DFT results

[HSE] La2Zn2GeSn (#38): calculated band gap Eg = 0.00 eV
[optB86b-vdW] SbAlSe3 (#160): calculated band gap Eg = 0.40 eV
[HISS] Co3IrPt8 (C2/m): calculated band gap Eg = 0.00 eV
[HSE06+D3(BJ)] yttrium aluminum hafnium nitride (Y3AlHf2N4) (#8): calculated band gap Eg = 0.00 eV
[LDA] K2Na2SiCN4 (#8): calculated band gap Eg = 0.94 eV
[GGA-PBEsol] In2PAs (P21/m): calculated band gap Eg = 0.16 eV
[LDA] aluminum hafnium nitride (AlHf4N4) (#87), P = 16 GPa: calculated band gap Eg = 0.00 eV
[M06-SX] HgCd3Se3Te (#156), constrained to the HgZn3Se3Te lattice: calculated band gap Eg = 0.77 eV
[HSE06+D3] monoclinic As2Te3, +2% biaxial strain parallel to (001), zero out-of-plane strain: calculated band gap Eg = 0.69 eV; vs measured: unstrained As2Te3 (C2/m): band gap 1.0 eV (298 K)
[HSE12] Cu2CdGeSe4 (#121), constrained to the Cu2CdSnSe4 lattice: calculated band gap Eg = 1.03 eV; vs measured: unstrained Cu2CdGeSe4 (α, stannite type, I-42m): band gap 1.2 eV
[r²SCAN] Ta-Fe-Ni compound TaFeNi2 (#139): calculated band gap Eg = 0.00 eV
[B3LYP] Mg2BN2Br (#15), P = 8 GPa: calculated band gap Eg = 5.38 eV
[HSE] K-Na-Mg-Bi compound KNaMg2Bi2 (#99): calculated band gap Eg = 0.74 eV
[TM] YPdAs (P63mc): calculated band gap Eg = 0.00 eV
[HSE06+D3(BJ)] Hf2SnSSe5 (P3m1), +2.4% uniaxial strain along [11-20]: calculated band gap Eg = 0.98 eV
[GGA-PBEsol] K2H2S (C2/c): calculated band gap Eg = 3.70 eV
[SCAN] Ti-Nb compound Ti4Nb3 (#166): calculated band gap Eg = 0.00 eV
[PBEsol+D3] magnesium indium aluminum telluride (MgInAlTe4) (#82), -1% strain applied along the [100] axis: calculated band gap Eg = 1.11 eV
[HSE] Be2Zn3SSe4 (#160), P = 4 GPa: calculated band gap Eg = 3.19 eV
[RS-DDH+SOC] silver tantalum chloride (AgTaCl6) (#148), -0.75% (0001) biaxial strain: calculated band gap Eg = 4.03 eV
[evGW0@r2SCAN] strontium bismuth oxide (SrBi2O4) (#166), +1.5% strain applied along the [11-20] axis: calculated band gap Eg = 3.25 eV
[GGA-PBEsol] calcium gold phosphide (CaAu2P4) (#139), constrained to the CaNi2P4 lattice: calculated band gap Eg = 0.00 eV
[HSE] W-Ag compound W5Ag (#65), +1% (001) biaxial strain: calculated band gap Eg = 0.00 eV
[PBE0-1/3+SOC] HfTi2Pt4P4 (I-42m): calculated band gap Eg = 2.46 eV
[HISS] Ta-Pt-Cu compound Ta2PtCu3 (#166): calculated band gap Eg = 0.00 eV
[r²SCAN] MgCdTe2 (Pmc21): calculated band gap Eg = 2.06 eV
[GGA-PBEsol] Cu2HfSTe2 (C2/m): calculated band gap Eg = 0.24 eV
[HSE] Cs2Ga2Br5Cl (#1): calculated band gap Eg = 4.23 eV
[r²SCAN] α-AgAlO2: calculated band gap Eg = 1.86 eV; vs measured: band gap 3.2 eV (3-layer polytype, powder, diffuse reflectance)
[LAK] BaAgInGa2 (Imm2): calculated band gap Eg = 0.00 eV
[GW (G0W0@HSE06)] Nb-Ru-Sn compound Nb2Ru3Sn2 (#160): calculated band gap Eg = 0.32 eV
[HSE] Sr2CoAuN (P4/mmm): calculated band gap Eg = 0.00 eV